First-principles data

Within DFT-r2SCAN, BaYPdNiO₅ [P4mm] is found to have a lattice constant a of 3.904 Å, a lattice constant c of 7.605 Å, a density of 6.752 g/cm³, a mean distance to the nearest neighbour of 2.095 Å, a shortest distance from Ba to its first shell of neighbours of 2.762 Å and a longest distance from Ba to its first shell of neighbours of 2.992 Å.
Measurements on C12H10Cl2HgN2O4 (P-1) find a = 3.83, b = 6.563, c = 14.583 Å (single crystal, 298 K, single-crystal X-ray diffraction, on the paper's own axes). C₁₂H₁₀Cl₂HgN₂O₄ [P1̄] (P = 1 GPa) was studied in HSE06+D3, where its lattice constant a equals 3.741 Å, its lattice constant b equals 6.314 Å, its lattice constant c equals 14.30 Å, its density equals 2.612 g/cm³, its mean distance to the nearest neighbour equals 1.268 Å and its shortest distance from N to its first shell of neighbours equals 1.325 Å.
AuZn2Ag [P4/mmm] was studied in DFT-PBEsol, where its lattice constant a equals 3.133 Å, its lattice constant c equals 6.218 Å, its density equals 11.85 g/cm³ and its mean distance to the nearest neighbour equals 2.702 Å.
Within DFT-HSE06, Mg2YAsO6 [R3] (R3 order with 46% unlike pairs) is found to have a lattice constant a of 5.252 Å, a lattice constant c of 13.07 Å, a density of 4.923 g/cm³ and a mean distance to the nearest neighbour of 1.914 Å.
WMoIrRh [Pmmm] was studied in DFT-r2SCAN, where its lattice constant a equals 3.877 Å, its lattice constant b equals 3.888 Å, its lattice constant c equals 3.896 Å, its density equals 16.25 g/cm³ and its mean distance to the nearest neighbour equals 2.746 Å.
Within HSE06+D3, Ga₂SeS [Cm] (uniaxially strained by -2% along [100]) is found to have a lattice constant a of 9.741 Å, a lattice constant b of 3.698 Å, a lattice constant c of 5.753 Å, a density of 4.158 g/cm³, a mean distance to the nearest neighbour of 2.378 Å and a shortest distance from S to its first shell of neighbours of 2.349 Å.
Bi2RuTiO6 [C2/m] (at 16 GPa) was studied in DFT-r2SCAN, where its lattice constant a equals 5.691 Å, its lattice constant b equals 5.358 Å, its lattice constant c equals 7.615 Å, its density equals 9.520 g/cm³, its mean distance to the nearest neighbour equals 2.006 Å and its shortest distance from O to its first shell of neighbours equals 1.879 Å.
Measurements on unstrained InSe (phase not stated) find a density of 5.55 g/cm³. Within DFT-r2SCAN, indium(II) selenide (InSe) [I4/mmm] (+0.5% biaxial strain parallel to (001)) is found to have a lattice constant a of 4.194 Å, a lattice constant c of 11.48 Å, a density of 6.372 g/cm³, a mean distance to the nearest neighbour of 2.642 Å, a shortest distance from Se to its first shell of neighbours of 2.642 Å and a longest distance from Se to its first shell of neighbours of 3.370 Å.
Sc₂Al₃SiGe [P1̄] (+3% biaxial strain parallel to (001)) was studied in DFT-r2SCAN, where its lattice constant a equals 5.379 Å, its lattice constant b equals 7.757 Å, its lattice constant c equals 7.571 Å, its density equals 3.570 g/cm³, its mean distance to the nearest neighbour equals 2.606 Å and its shortest distance from Ge to its first shell of neighbours equals 2.424 Å.
Within DFT-r2SCAN, RuPd₅ [C2/m] (uniaxially strained by +1.6% along [100]) is found to have a lattice constant a of 4.837 Å, a lattice constant b of 8.194 Å, a lattice constant c of 4.761 Å, a density of 11.88 g/cm³, a mean distance to the nearest neighbour of 2.709 Å and a shortest distance from Pd to its first shell of neighbours of 2.668 Å.
PbRu₂S₆ [P3̄1m] (P = 6 GPa) was studied in DFT-r2SCAN, where its lattice constant a equals 6.478 Å, its lattice constant c equals 4.413 Å, its density equals 6.229 g/cm³, its mean distance to the nearest neighbour equals 2.370 Å, its shortest distance from Ru to its first shell of neighbours equals 2.343 Å and its longest distance from Ru to its first shell of neighbours equals 2.343 Å.
Within DFT-r2SCAN, PtAu4Ag4 [I4/mmm] is found to have a lattice constant a of 8.595 Å, a lattice constant c of 4.176 Å, a density of 15.23 g/cm³ and a mean distance to the nearest neighbour of 2.836 Å.